Computed values

LDA run on Al3 Sc2 Zn1 (space group R-3m, No. 166) finished: cell volume per atom = 16.8 Å³/atom
SevenNet-0 (machine-learned potential) run on BaAg2Sb2 (space group P4/nmm) finished: cell volume per atom = 28.2 Å³/atom
OFR2 run on SrPb3 (space group Pm-3m) finished: cell volume per atom = 30.3 Å³/atom; vs experimental value: SrPb3 (P4/mmm): volume = 30.84 Å³/atom (diffraction)
PBEsol run on Au4 In1 Sb2 Sn1 (space group I4/mmm, No. 139) finished: cell volume per atom = 22.5 Å³/atom
MACE-MPA-0 (machine-learned potential) run on Ag2 Br1 Cl1 (space group Fmm2, No. 42) finished: cell volume per atom = 33.5 Å³/atom
PBEsol run on LuAlLa6O2 (space group Pmma) finished: cell volume per atom = 25.3 Å³/atom
HSE06 run on Ca1 F1 N1 Sr1 (space group R3m, No. 160) finished: cell volume per atom = 17.2 Å³/atom
MACE-MPA-0 (machine-learned potential) run on Ni4 Sm1 Sn2 (space group I4/mcm, No. 140) finished: cell volume per atom = 16.7 Å³/atom
PBEsol run on Co1 Se2 Ti3 Zr3 (space group P-62m, No. 189) finished: cell volume per atom = 16.8 Å³/atom
HSE06 run on Cd3 S1 Se1 Te1 (space group Cc, No. 9) finished: cell volume per atom = 29.7 Å³/atom
SevenNet-l3i5 (machine-learned potential) run on Ga1 Pd2 Sr1 (space group P6_3/mmc, No. 194) finished: cell volume per atom = 22.3 Å³/atom
r2SCAN+SOC run on C3 Ta2 Ti2 (space group C2/m, No. 12) finished: cell volume per atom = 12.0 Å³/atom